Computed values

Compound, Space group, Functional, Result, observed
La4O4Se3, Amm2, an optimally tuned hybrid with spin-orbit coupling, calculated electronic band gap 2.56 eV, "optical gap 1.9 eV (roughly, at an unstated temperature, by diffuse reflectance)"
YZnAsO, P4/nmm, DFT (r2SCAN), formation energy per atom -2.04 eV/atom, -
Ga2GeO5, Pnnm, hybrid DFT (HSE06), "κL along a at 300 K (HSE06, BTE) 3.08 W/(m·K); HSE06-BTE κl ∥ b at 300 K 4.52 W/(m·K); lattice thermal conductivity along the c axis at 300 K (BTE, HSE06) 5.30 W/(m·K); Λ at κ_cum/κL = 0.5 (HSE06 phonon BTE, 300 K) 35.3 nm; isotopically pure mean κL at 300 K (HSE06, BTE) 4.33 W/(m·K); fraction of the scattering of heat-carrying phonons arising from four-phonon (4ph) processes in an HSE06 Boltzmann transport calculation at 300 K 12.7 %", -
Li2HgGeO4, I-42m, perturbation theory (r2SCAN), clamped-ion permittivity ε∞ used for AMSET transport calculations 4.0, -